rev-vdW-DF2 gives GeSnO2 in P4mm a computed direct band gap of 1.993 eV.

rSCAN predicts that potassium indium sulfide (KInS2) in R-3m has a computed direct band gap of 2.668 eV.

revPBE predicts that chalcopyrite magnesium silicon phosphide in I-42d has a computed direct band gap of 1.329 eV. When MgSiP2 (I-42d) is measured, the band gap is 2.34 eV (chalcopyrite, UV-vis-NIR transmittance).

GLLB-SC predicts that Al3GaSb2As2 in Pm (under uniaxial strain of +1% in the [010] direction) has a computed direct band gap of 0.778 eV.

PBEsol+D3 gives indium aluminum nitride (In2AlN3) in Cmc21 (under biaxial strain of +1.5% in the (100) plane) a computed direct band gap of 0.545 eV.

HSE06@PBE predicts that SnSiO4 in P-421m has a computed direct band gap of 3.584 eV.

PBE gives HfSi3O8 in P3 (at 1.5 GPa) a computed direct band gap of 5.237 eV.

r²SCAN gives yttrium scandium indium nitride (Y2Sc5InN8) in C222 a computed direct band gap of 0.891 eV.

PBEsol gives a 2D slab of yttrium lutetium chloride (YLuCl6) (biaxially strained in plane by +3%) a computed direct band gap of 5.231 eV.

GW (G0W0@PBE) gives strontium zirconate in Pm-3m (at 20 GPa) a computed direct band gap of 5.350 eV.

GW (G0W0@PBE) gives SrAs2O6 in P-31m (using the CaAs2O6 cell parameters) a computed direct band gap of 6.228 eV.

r²SCAN predicts that CdZnTe2 in P3m1 (+2% biaxial strain in the (0001) plane) has a computed direct band gap of 1.190 eV.